Computed values

Q: What does PBE+D3(BJ) give for rocksalt SnP?
A: The Hill-averaged Poisson ratio is 0.265, the isotropic aggregate V_P is 4.896 km/s, the isotropic aggregate V_S is 2.771 km/s and the θ_D from the mean sound velocity is 330.3 K.

Task: estimate the LDA result for Ca3SiN (Pm-3m, #221).
Answer: Hill-averaged Poisson ratio 0.229, isotropic aggregate V_P 6.984 km/s, isotropic aggregate V_S 4.139 km/s and θ_D from the mean sound velocity 498.2 K

Task: estimate the r2SCAN result for LaAc (P4/mmm, #123) (remark: doubtful).
Answer: Hill-averaged Poisson ratio 0.267, isotropic aggregate V_S 1.317 km/s and θ_D from the mean sound velocity 126.1 K

Q: What does r2SCAN give for bcc W?
A: The Hill-averaged Poisson ratio is 0.290, the isotropic aggregate V_P is 5.275 km/s, the isotropic aggregate V_S is 2.871 km/s and the θ_D from the mean sound velocity is 379.1 K.
Experiment gives it a Poisson's ratio of 0.283 (298 K), a longitudinal speed of sound of 5410 m/s (polycrystal, drawn), a transverse speed of sound of 2.88 km/s and a Debye temperature of 400 K (compiled low-temperature limit).

Q: What does PBEsol give for Fe (Fm-3m, #225) (remark: doubtful)?
A: The Hill-averaged Poisson ratio is 0.245, the isotropic aggregate V_P is 7.871 km/s, the isotropic aggregate V_S is 4.573 km/s and the θ_D from the mean sound velocity is 704.2 K.
As measured, Fe (Im-3m) has a Poisson's ratio of 0.293 (293 K), a longitudinal speed of sound of 5960 m/s, or 5.96 km/s (298 K, Armco iron) and a transverse speed of sound of 3.26 km/s (polycrystal). As measured, Fe (α, Im-3m) has a Debye temperature of 470 K (bulk).

Q: What does PET-OMat-S (machine-learned potential) give for LiSrAl3P4 (P-43m, #215)?
A: The Hill-averaged Poisson ratio is 0.402, the isotropic aggregate V_P is 5.538 km/s, the isotropic aggregate V_S is 2.242 km/s and the θ_D from the mean sound velocity is 266.6 K.

Q: What does PBEsol give for rocksalt HfN?
A: The Hill-averaged Poisson ratio is 0.255, the isotropic aggregate V_P is 6.060 km/s, the isotropic aggregate V_S is 3.478 km/s and the θ_D from the mean sound velocity is 510.3 K.
Experiment gives HfN (Fm-3m) a Poisson's ratio of 0.25 (cubic) and a Debye temperature of 291 K (NaCl type, 298 K, diffraction, X-ray Debye-Waller factors).

Task: estimate the PBE result for rocksalt SnAs.
Answer: Hill-averaged Poisson ratio 0.275, isotropic aggregate V_P 4.069 km/s, isotropic aggregate V_S 2.268 km/s and θ_D from the mean sound velocity 259.0 K
In the lab, it shows a Debye temperature of 235 K (calorimetric).

Task: estimate the PET-OMAD-S (machine-learned potential) result for Cs4SnTe4 (P-43m, #215).
Answer: Hill-averaged Poisson ratio 0.285, isotropic aggregate V_P 1.899 km/s, isotropic aggregate V_S 1.042 km/s and θ_D from the mean sound velocity 94.50 K

Task: estimate the PBE result for BaCaRu2O6 (Fm-3m, #225).
Answer: Hill-averaged Poisson ratio 0.289, isotropic aggregate V_P 6.468 km/s, isotropic aggregate V_S 3.526 km/s and θ_D from the mean sound velocity 503.0 K

Q: What does PBE give for face-centered cubic Ag?
A: The Hill-averaged Poisson ratio is 0.361, the isotropic aggregate V_P is 3.577 km/s, the isotropic aggregate V_S is 1.668 km/s and the θ_D from the mean sound velocity is 214.1 K.
Experimentally, it has a Poisson's ratio of 0.37 (polycrystal, 295 K), a longitudinal speed of sound of 3.6 km/s (isotropic), a transverse speed of sound of 1690 m/s, or 1.69 km/s (fcc) and a Debye temperature of 225 K (fcc, bulk value).

Q: What does PBEsol give for Ca3GeN (Pm-3m, #221)?
A: The Hill-averaged Poisson ratio is 0.224, the isotropic aggregate V_P is 5.993 km/s, the isotropic aggregate V_S is 3.574 km/s and the θ_D from the mean sound velocity is 423.6 K.